DFT results

crystal, symmetry, case, functional, remark, result, expt.
tetragonal perovskite lead(II) titanate, -, (001) plane strained biaxially by -1.6%, PBEsol, without LO-TO splitting, highest Γ-point phonon frequency 725 cm^-1, "unstrained PbTiO3 (tetragonal perovskite, P4mm): highest zone-centre phonon 626.8 cm⁻¹ (ceramic, 300 K, unpolarised Raman)"
hcp lanthanum metal, -, -, r²SCAN+rVV10, -, mean Fermi velocity ⟨vF⟩ 3.643 10⁵ m/s, -
RhGa3, Pm-3m, -, PBE, -, average volume per atom 15.6 A^3/atom, RhGa3 (Cmc21): volume 15.56 Å³/atom (diffraction)
HfPtSi, F4̄3m, (111) plane strained biaxially by +0.75%, rSCAN, -, "strain energy 2.049 meV per atom; average in-plane normal stress (+ tensile, − compressive) 2.366 GPa", -
L12 Ni₃Ge, -, at p = 12 GPa, r2SCAN, -, mean Fermi velocity ⟨vF⟩ 1.757 10⁵ m/s; Drude plasma energy ħω_p averaged over directions 1.994 eV; direction-averaged ρλ 22.84 10⁻¹⁶ Ω m², -
rhombohedral elemental antimony, -, at p = 1.5 GPa, PBEsol+SOC, doubtful, electronic density of states near the Fermi level (within about 0.2 eV) 0.098 states/eV per atom, -
rock salt barium monoselenide, Fm3̄m, uniaxially strained by -1% along [110], HSE06@PBE, -, theoretical minimum direct band gap 2.908 eV, "unstrained BaSe (NaCl structure, Fm-3m): smallest direct gap 3.66 eV (2 K, at X)"
rutile-type iridium(IV) oxide, -, (100) plane strained biaxially by -0.75%, optB88-vdW, -, average volume per atom 10.8 A^3/atom, unstrained IrO2 (P42/mnm): volume 10.68 Å³/atom (diffraction)
Cu₂AgSn, P6̄m2, -, PBEsol, -, electronic density of states near the Fermi level (within about 0.2 eV) 0.431 states/eV per atom; mean Fermi velocity ⟨vF⟩ 8.840 10⁵ m/s; c11 101.1 GPa; c12 110.5 GPa; c13 76.50 GPa; c33 151.0 GPa, -
GaBP2, P-4m2, +2% biaxial strain in the (001) plane, AM05, -, theoretical minimum direct band gap 0.685 eV, -
GaIn2, Fm-3m, -, PBEsol, -, formation energy 0.05 eV per atom, -
InAlN2, R-3m, on the lattice of ScAlN2, LDA, -, bulk modulus 303 GPa, -
rock salt potassium bromide, -, -, PBE0, -, theoretical band gap 6.51 eV, band gap 7.4 eV
W₂IrPt, Pmm2, -, PBE, -, electronic density of states near the Fermi level (within about 0.2 eV) 0.467 states/eV per atom; mean Fermi velocity ⟨vF⟩ 5.562 10⁵ m/s, -
NaCl-type indium(II) telluride, -, -, PBEsol, -, average volume per atom 29.2 A^3/atom, volume 29.22 Å³/atom (diffraction)
ordered K₀.₇₅Li₀.₂₅Br, Pm3̄m, -, PBE+D3, -, bulk modulus 17 GPa, -